Formula; Space group; System; experiment; Theory; Remark; Result
strontium pyroniobate; Cmc21; -; volume 13.58 Å³/atom (diffraction); r²SCAN; -; volume 13.9 Å³/atom
LiTa2; P21/m; at 15 GPa; -; HSE06; -; density of states N(E) averaged over approximately EF ± 0.2 eV 0.617 states/eV per atom
germanium dioxide; Pnma; -; GeO2 (rutile, P42/mnm): band gap 4.6 eV; r²SCAN; -; theoretical minimum direct band gap 3.373 eV
calcite-type cadmium carbonate; -; at 4.5 GPa; CdCO3 (R-3c) at ambient pressure: bulk modulus 97 GPa; r²SCAN; -; B0 128 GPa
Au9VNb2; P-3m1; -; -; r²SCAN; -; "density of states N(E) averaged over approximately EF ± 0.4 eV 0.800 states/eV per atom; degree of spin polarisation around EF 20.91 %; max. Γ phonon freq. (computed cell) 174.2 cm-1; largest local magnetic moment (spin contribution) 2.885 Bohr magnetons"
NbSe2Br2; C2/m; -; -; HSE06+D3; without LO-TO splitting; maximum zone-center phonon frequency (no LO-TO splitting) 361 cm-1
Ac4SeS3Br4; I-42m; -; -; GGA-PBEsol; -; "mean electronic dielectric constant ε∞ 5.122; static refractive index n(0) averaged over directions 2.263; birefringence (ne − no) -0.105"
CsNaMg2P2; P4mm; -; -; PET-OMat-S (machine-learned potential); -; "modulus of rigidity (Hill average) 11.30 GPa; Young's modulus E in the Hill approximation 28.74 GPa; elastic stiffness c11 64.29 GPa; elastic stiffness c12 1.69 GPa; elastic stiffness c13 9.58 GPa; elastic stiffness c33 28.12 GPa"
CuSr2; I4/mmm; -; -; r²SCAN; doubtful; "density of states N(E) averaged over approximately EF ± 0.2 eV 0.892 states/eV per atom; Fermi velocity averaged over the Fermi surface 4.257 10⁵ m/s"
Au2CaSrSb2; Cm; -; -; AM05; -; density of states N(E) averaged over approximately EF ± 0.4 eV 0.298 states/eV per atom
In2Ag2TiZr; P-4m2; -; -; PET-MAD-S 1.6 (machine-learned potential); -; volume 22.0 Å³/atom
CSe2; C2221; -; -; PBEsol+D3(BJ); doubtful: it relaxed to a cell whose proportions differ from the given one's by over 8%; volume 19.7 Å³/atom
In3Al3Ru4Mn2; I4/mmm; on the lattice of Mn2Fe4Al3In3; -; HSE06; -; magnetization M 0.99 μ_B/atom
Zn4BeS4Te; R3m; -2.4% uniaxial strain along [11-20]; -; HSE06; -; volume 20.3 Å³/atom
CuZrTi; I4mm; -; -; GGA-PBEsol; -; volume 16.7 Å³/atom
Cu2Nb; Immm; on the lattice of NbPd2; -; WC; -; "density of states N(E) averaged over approximately EF ± 0.2 eV 0.754 states/eV per atom; Fermi velocity averaged over the Fermi surface 3.452 10⁵ m/s"